How well do first-principles methods describe AuGa2 (Fm-3m)?

Superconducting temperature: expt.: 1.14 K (fluorite, single crystal, ac susceptibility); 1.09 K (fluorite, single crystal, transition midpoint, nominal composition, minor second phase, ac magnetic susceptibility); 1.12 K (C1); 1.81 K (fluorite, polycrystal, transition midpoint, nominal composition, probably slightly Ga-rich, minor second phase, ac magnetic susceptibility) | calculated: anisotropic Eliashberg theory in PBEsol 0.8 K; PBEsol + SOC, by Allen and Dynes formula 0.88 K; r2SCAN, by Allen and Dynes formula 1.4 K; anisotropic Eliashberg theory in r2SCAN 1.2 K; r2SCAN, by McMillan's formula 1.4 K; DFT-r2SCAN 1.1 K; isotropic Eliashberg theory in PBEsol 0.8 K; isotropic Eliashberg theory in r2SCAN 1.1 K; PBEsol + SOC, by McMillan's formula 0.86 K; PBEsol + SOC 0.69 K
Debye temperature: expt.: 140 K (from 197Au recoil-free fraction, Mössbauer recoil-free fraction) | calculated: optB88-vdW 154.7 K; SevenNet-l3i5 (machine-learned potential) 82.51 K; revPBE 167 K; CHGNet 0.3.0 (machine-learned potential) 80.11 K; DFT (LDA) 166.2 K; DFT-PBE 161.7 K; DFT-r2SCAN 173.2 K; DFT-PBEsol 175.1 K; RPBE 162.1 K; r2SCAN+D4 114.7 K; PET-OMAD-S (machine-learned potential) 138.4 K; PET-MAD-S 1.6 (machine-learned potential) 175.2 K; SevenNet-0 (machine-learned potential) 125.2 K; optB86b-vdW 160.8 K
Volume: expt.: 18.57 Å³/atom (diffraction) | calculated: r2SCAN+D4 18.65 Å³/atom; CHGNet 0.3.0 (machine-learned potential) 19.96 Å³/atom; B3LYP 21.02 Å³/atom; rSCAN 18.98 Å³/atom; RPBE 20.65 Å³/atom; DFT (LDA) 18.37 Å³/atom; DFT-PBEsol 18.78 Å³/atom; HSE06+D3 17.99 Å³/atom; PBE0 19.06 Å³/atom; DFT-PBE 19.94 Å³/atom; DFT-r2SCAN 18.93 Å³/atom; AM05 18.71 Å³/atom; SevenNet-l3i5 (machine-learned potential) 20.02 Å³/atom; RPBE+D3 19.42 Å³/atom
Resistivity at 300 K: expt.: 12.9 μΩ cm (293 K, quoted from Jan and Pearson) | calculated: PBEsol + SOC 11 μΩ cm; DFT-r2SCAN 10.23 μΩ cm; DFT-PBEsol 9.604 μΩ cm
Electron-phonon coupling: expt.: 0.442 (fluorite, single crystal, by McMillan's formula, from measured Tc, assuming mu* = 0.1) | calculated: DFT-PBEsol 0.517; DFT-r2SCAN 0.57; PBEsol + SOC 0.51; linear response in PBEsol 0.52; linear response in r2SCAN 0.57
Band gap: expt.: 0 eV (CaF2 type, a metal, no gap) | calculated: SCAN 0.00 eV; PW91+SOC 0.00 eV; LDA (VWN)+SOC 0.00 eV; rSCAN 0.00 eV; optB88-vdW 0.00 eV; PBEsol+D3 0.00 eV; vdW-DF-C09 0.00 eV; DFT-PBE 0.00 eV; optB86b-vdW 0.00 eV; MS2 0.00 eV; DFT-PBEsol 0.00 eV; PBE+SOC 0.00 eV; DFT (LDA) 0.00 eV; DFT-r2SCAN 0.00 eV